Simulation summary

MACE-MPA-0 (machine-learned potential) run on hexagonal MoVN₂ [P6₃/mmc], (112̄0) surface plane, 4.2 Å thick finished: surface energy = 1.9 J/m2
MACE-MPA-0 (machine-learned potential) run on rhombohedral ordered ScAl₀.₅In₀.₅O₃ [R3] finished: transverse speed of sound in a polycrystal = 4.193 km/s, elastic Debye temperature = 619.1 K
PET-OMat-S (machine-learned potential) run on FeCoNi4B6 [Cm] finished: formation energy = -0.3 eV/atom
HSE06 hybrid DFT run on rhombohedral ordered Sc₀.₅Al₀.₅N [R3̄m] finished: computed band gap = 1.9 eV
DFT (PBE) run on SnGeH, nanosheet finished: lattice constant a = 4.395 Å, height between the outermost atoms = 7.651 Å
PBE+D3 run on monoclinic SnGe₂N₄ [P2₁/m] (remark: doubtful: it includes the strain energy of another functional's geometry) finished: formation energy = 0.1 eV/atom
r2SCAN+rVV10 run on orthorhombic RuMnP₂ [Pmc2₁], (010) surface plane, 18.3 Å thick (remark: doubtful: it includes the strain energy of another functional's geometry) finished: surface energy = 2.7 J/m2
LAK run on rhombohedral ordered K₀.₅Na₀.₅SbO₃ [R3] finished: computed widest gap near the Fermi level = 3.270 eV, computed gap between filled and empty levels = 3.270 eV
HSE06 hybrid DFT run on triclinic Bi₃SbSe₃Te₃ [P1] finished: computed widest gap near the Fermi level = 0.602 eV, computed gap between filled and empty levels = 0.602 eV
PET-OMat-S (machine-learned potential) run on La2Ni2In [P4/mbm], (100) surface, 3.8 Å film finished: surface energy = 0.9 J/m2
SevenNet-l3i5 (machine-learned potential) run on violarite (Ni₂FeS₄) finished: volume = 15 Å³/atom; vs experimental value: volume = 15.14 Å³/atom (diffraction)
PBE+D3 run on Al4Se3S [P3m1], Ge substituting for Al (site 3 of 4), 1 in 16 (remark: doubtful: it includes the strain energy of another functional's geometry) finished: substitution energy = 1.8 eV
HSEsol run on wurtzite silicon carbide, (101̄0) surface plane, H-terminated 5.4 Å slab finished: computed smallest direct gap = 4.490 eV; vs experimental value: bulk SiC (cubic, F-43m): smallest direct gap = 6.0 eV (300 K)
DFT (PBEsol) run on La3GaBr3 [Pm-3m] finished: volume = 31 Å³/atom; vs experimental value: volume = 32.03 Å³/atom (diffraction)
SevenNet-0 (machine-learned potential) run on orthorhombic Sn₃Ni₃Zr₂Hf [Imm2] finished: shear modulus (Hill average) = 30.82 GPa, Young's modulus (Hill average) = 85.12 GPa
MS2 run on MoSi2-type Zr₂Cu, (110) surface plane, 11.3 Å thick finished: density of states within about 0.2 eV of the Fermi level = 0.971 states/eV per atom
HSE06@PBE run on Li4Mg4AsP3 [P-43m] finished: computed band gap = 2.0 eV
r2SCAN meta-GGA run on monoclinic copper germanium sulfide [Cc], (010) surface plane, 16.7 Å thick (remark: doubtful: it includes the strain energy of another functional's geometry) finished: surface energy = 0.5 J/m2
RPBE run on orthorhombic NiIr₂Si₆ [Immm], (100) surface plane, 3.9 Å thick (remark: doubtful: it includes the strain energy of another functional's geometry) finished: surface energy = 1.3 J/m2
DFT-LDA run on orthorhombic Al₆CoIr₅ [Cmmm], (010) surface plane, 6.4 Å thick (remark: doubtful: it includes the strain energy of another functional's geometry) finished: surface energy = 2.6 J/m2
DFT (PBEsol) run on trigonal Ta₂ZrC₃ [P3̄m1] finished: formation energy = -0.8 eV/atom
DFT (PBEsol) run on cubic ordered Sn₀.₇₅Si₀.₂₅C [P4̄3m] finished: hole mass (harmonic mean over directions) = 0.500 m_e, shear modulus (Hill average) = 102.0 GPa, Young's modulus (Hill average) = 250.6 GPa, highest zone-centre vibration of the computed cell = 691.5 cm⁻¹, energy of mixing from SnC and SiC in the F-43m structure = 61.08 meV/atom, Poisson's ratio (Hill average) = 0.229
PET-OMat-S (machine-learned potential) run on Pt2GeSi [Pmc21], (010) surface, 6.1 Å film finished: surface energy = 1.4 J/m2
DFT (PBEsol) run on Ag3Al4 [R3m], (11-20) surface, 5.8 Å film finished: surface energy = 1.1 J/m2